With optB88-vdW, we obtain for Hf2TiSnC4 [P3m1] a ΔEf of -0.16 eV per atom.
With r²SCAN, we obtain for MgAg2SnSe3Te [Cm] a ΔEf of -0.52 eV per atom.
Calculations on LaPtNiZn [R3m] with PET-OMat-S (machine-learned potential) (remark: without LO-TO splitting) yield a highest optical phonon frequency at Γ of 217 cm^-1.
Calculations on ZrAuCl6 [P-1] with HSE06+D3(BJ) yield an atomic volume of 24.6 Å^3/atom.
With GGA-PBEsol, we obtain for V3Zn6Al2Ga [C2/m] ((001) in-plane biaxial strain of -2.25%, no out-of-plane cell relaxation) (remark: without LO-TO splitting) a highest optical phonon frequency at Γ of 392 cm^-1.
Calculations on CaFe2Si2 [Fmmm] with GGA-PBEsol yield a DOS within ~0.4 eV of EF of 0.881 states/eV per atom, a degree of spin polarisation around EF of -37.71 % and a largest local magnetic moment (spin contribution) of 0.726 μB.
Calculations on PdAg5 [Cmmm] (+1.6% biaxial strain in the (100) plane) with GGA-PBEsol (remark: without LO-TO splitting) yield a highest optical phonon frequency at Γ of 181 cm^-1.
Calculations on CoPdNi4 [P3m1] (+1.2% uniaxial strain along [11-20]) with r²SCAN yield a mean strain normal to the load axis of -0.367 %.
With GGA-PBEsol, we obtain for Ba3Hg2Cd2As4 [P-3m1] (remark: without LO-TO splitting) a highest optical phonon frequency at Γ of 162 cm^-1.
Calculations on Li4BaN2 [I41/amd] with vdW-DF2 yield an electron effective mass of 0.32 m0.
With MACE-MPA-0 (machine-learned potential), we obtain for KCuS [Cmcm] a bulk modulus B0 of 36 GPa.
Calculations on Au3In [P63/mmc] with GGA-PBEsol yield a phonon contribution to the basal-plane electrical resistivity at 300 K of 13.29 μΩ cm, a phonon contribution to the c-axis resistivity at 300 K of 9.232 μΩ cm, an electron-phonon interaction constant lambda of 0.610 and an electron mean free path λ (300 K) of 8.192 nm.
Calculations on hcp Ca [P63/mmc] with r²SCAN yield an atomic volume of 43.5 Å^3/atom. Experimentally, Ca (Fm-3m) has a volume of 43.93 Å³/atom (298 K, diffraction).
Calculations on L21 ScCu2In with GGA-PBEsol yield an atomic volume of 15.8 Å^3/atom. Measurements on it find a volume of 16.09 Å³/atom (diffraction).
Calculations on V5Si [Cmmm] with HSE yield a lowest zone-center optical phonon frequency (negative if imaginary) of 153.7 cm^-1.
With PET-OMat-S (machine-learned potential), we obtain for OsSb4 [C2221] an atomic volume of 26.3 Å^3/atom.
Calculations on MoIn2SbO8 [Cmmm] with DFT-LDA (remark: not the ground state) yield a net magnetization of 0.07 μB/atom.
Calculations on Na2AlI3 [Immm] with DFT-LDA yield an atomic volume of 32.1 Å^3/atom.
With AM05, we obtain for Sc2SiTe [R-3m] an atomic volume of 22.3 Å^3/atom.
With GGA-PBEsol, we obtain for PtZnSi [P4/nmm] a ΔEf of -0.47 eV per atom.
Calculations on Ag4AuSn [C2] (uniaxial strain ε = -3.6% along [001]) with r2SCAN+SOC yield an atomic volume of 18.1 Å^3/atom.
With HSE, we obtain for LiVCoAl [F-43m] a computed lowest direct bandgap of 1.300 eV.
Calculations on ScNb5 [Cmmm] with GGA-PBEsol yield a bulk modulus B0 of 146 GPa.
With HSE, we obtain for MgZnSi2N4 [I-4] a computed lowest direct bandgap of 4.942 eV.